DFT results

DFT-LDA run on Sr3V2O8 (space group R-3m), +1.2% uniaxial strain along [0001] finished: average electronic part of the relative permittivity = 3.921, orientationally averaged refractive index in the long-wavelength limit = 1.980, refractive index difference ne − no = 0.010
GGA-PBE run on CdZnSe2 (space group R3m) (remark: doubtful) finished: average electronic part of the relative permittivity = 7.980, orientationally averaged refractive index in the long-wavelength limit = 2.825
GGA-PBEsol run on PdNa2C2 (space group P-3m1, no. 164) (remark: doubtful) finished: average electronic part of the relative permittivity = 7.830, orientationally averaged refractive index in the long-wavelength limit = 2.798
GGA-PBEsol run on HfSiC2 (space group R3m, no. 160) (remark: doubtful) finished: average electronic part of the relative permittivity = 12.29, orientationally averaged refractive index in the long-wavelength limit = 3.506
DFT-LDA run on β-Si3N4 (space group P6_3/m, no. 176), at a pressure of 7.5 GPa finished: average electronic part of the relative permittivity = 4.242 [measured: Si3N4 (P63/m) at ambient pressure: electronic permittivity 4]
GGA-PBEsol run on KTaO3 (space group Pm-3m) finished: average electronic part of the relative permittivity = 5.459, orientationally averaged refractive index in the long-wavelength limit = 2.336, refractive index difference ne − no = 0.000 [measured: electronic permittivity 4.592, refractive index 2.24 (cubic perovskite, at 633 nm, 298 K)]
GGA-PBEsol run on BeZnO2 (space group P3m1), +1.5% biaxial strain in the (0001) plane finished: average electronic part of the relative permittivity = 3.899, orientationally averaged refractive index in the long-wavelength limit = 1.974, refractive index difference ne − no = 0.038
DFT-LDA run on Mg3S2Te (space group P3m1, no. 156) (remark: doubtful) finished: average electronic part of the relative permittivity = 4.830, orientationally averaged refractive index in the long-wavelength limit = 2.198
GGA-PBE run on rock-salt MgO finished: average electronic part of the relative permittivity = 3.238, orientationally averaged refractive index in the long-wavelength limit = 1.800, refractive index difference ne − no = 0.000 [measured: electronic permittivity 3 (NaCl type), refractive index 1.715 (at 1529.52 nm, 296.45 K)]
PBE+D3(BJ) run on phase III KNO3 finished: average electronic part of the relative permittivity = 2.133, orientationally averaged refractive index in the long-wavelength limit = 1.460, refractive index difference ne − no = -0.201 [measured: KNO3 (orthorhombic nitre, Pnma): refractive index 1.44 (at 589 nm, mean refractive index), size of the birefringence 0.17 (at 589 nm)]
GGA-PBEsol run on WCu2O4 (space group Fd-3m, no. 227) (remark: doubtful) finished: average electronic part of the relative permittivity = 10.23
GGA-PBE run on ordered K0.5Li0.5TaO3 (space group R3m, no. 160) finished: average electronic part of the relative permittivity = 4.853, orientationally averaged refractive index in the long-wavelength limit = 2.203, refractive index difference ne − no = -0.064
GGA-PBE run on zinc-blende SiC, at a pressure of 6 GPa finished: average electronic part of the relative permittivity = 6.931, orientationally averaged refractive index in the long-wavelength limit = 2.633, refractive index difference ne − no = 0.000 [measured: SiC (3C, F-43m) at ambient pressure: refractive index 2.64 (at 620 nm, 293 K); SiC (F-43m) at ambient pressure: electronic permittivity 6.52; SiC (α (4H or 6H)) at ambient pressure: size of the birefringence 0.043 (single crystal, at 589 nm)]
GGA-PBEsol run on SnMg2Se3 (space group Immm, no. 71), cell parameters taken from Mg2SnS3 (remark: doubtful) finished: average electronic part of the relative permittivity = 16.50, orientationally averaged refractive index in the long-wavelength limit = 4.062
DFT-LDA run on cubic TiBaO3 (space group Pm-3m, no. 221) finished: average electronic part of the relative permittivity = 6.854, orientationally averaged refractive index in the long-wavelength limit = 2.618, refractive index difference ne − no = 0.000 [measured: refractive index 2.4 (cubic, single crystal, approximate, above Curie point, interferometry); TiBaO3 (P4mm): electronic permittivity 5.8 (square of refractive index), size of the birefringence 0.097 (single crystal, at 450 nm)]
r²SCAN+D3(BJ) run on ordered YSc0.5In0.5N2 (space group I-4m2, no. 119) (remark: doubtful) finished: average electronic part of the relative permittivity = 8.752